At the TPSS level, rock-salt HfN (space group Fm-3m) shows a density of states within about 0.2 eV of the Fermi level of 0.302 states/eV per atom and a mean Fermi velocity of 10.93 10⁵ m/s.
At the PET-OMat-S (machine-learned potential) level, ordered MoTiSi1.5Ge0.5 (space group Pm, #6) (remark: without LO-TO splitting) shows a top optical phonon of 414 cm-1.
According to optB86b-vdW+U, LaYAl2O6 (space group I-42m, #121) (at 1.5 GPa) has a calculated band gap of 3.69 eV.
According to PBE, ordered BaZr0.5Ti0.5O3 (space group P4mm, #99) (remark: without LO-TO splitting) has a top optical phonon of 666 cm-1.
According to PET-MAD-S 1.6+D3(BJ) (machine-learned potential), Hf3S4Se2 (space group P-3m1, #164) (P-3m1 order with 33% unlike pairs) has a volume of 23.3 Å³/atom.
At the LDA level, Mo3Mn3IrPt (space group Pm, #6) shows a volume of 13.1 Å³/atom.
According to PBEsol, MgSn2O5 (space group Cmcm) (-1% uniaxial strain along [010]) has a mean electron mass of 0.28 m_e.
When unstrained NaVS2 (R3m) is measured, the volume is 16.98 Å³/atom (diffraction). At the MACE-MPA-0 (machine-learned potential) level, NaVS2 (space group C2/m, #12) (+1.5% biaxial strain in the (001) plane) shows a volume of 18.3 Å³/atom.
At the PET-MAD-S 1.6 (machine-learned potential) level, Al4C2Si (space group R3m) (remark: without LO-TO splitting) shows a top optical phonon of 827 cm-1.
According to LDA, Pt4AgZnIn2 (space group P4/mmm, #123) has a density of states within about 0.2 eV of the Fermi level of 0.227 states/eV per atom.
At the r2SCAN level, ordered Cd0.25Hg0.75Se (space group P-43m, #215) (-0.5% biaxial strain in the (001) plane) shows an energy relative to the unstrained cell of 0.150 meV/atom and a mean in-plane stress, positive in tension of -0.163 GPa.
At the PBE+D4 level, a sheet of In6Se5S (remark: doubtful) shows an ionization energy of 5.99 eV.
At the optB88-vdW level, ordered Sn0.8Ge0.2S0.2Te0.8 (space group R3m, #160) (+2% biaxial strain in the (11-20) plane) shows a calculated band gap of 0.33 eV.
According to revTPSS, TiRuCN (space group R3m) has an energy of formation of -0.44 eV/atom.
At the MACE-MPA-0 (machine-learned potential) level, cubic perovskite KZnF3 (space group Pm-3m) (-1.6% uniaxial strain along [001]) shows an energy relative to the unstrained cell of 1.052 meV/atom and a uniaxial stress, positive in tension of -1.513 GPa.
According to SevenNet-l3i5+D3(BJ) (machine-learned potential), ordered Cs0.5Rb0.5Cl (space group P4/mmm, #123) has a bulk modulus of 18 GPa.